Computed values

BN in P$\bar{6}$m2 (-3% uniaxial strain along [11-20]) was studied in HSE06@PBE, where its calculated bandgap equals 5.6 eV. Measurements on unstrained BN (P-6m2) find an optical gap of 6.04 eV (deep-UV cryogenic micro-photoluminescence of the exciton).

Within PBEsol0, orthorhombic SiS$_2$ is found to have a calculated bandgap of 4.4 eV.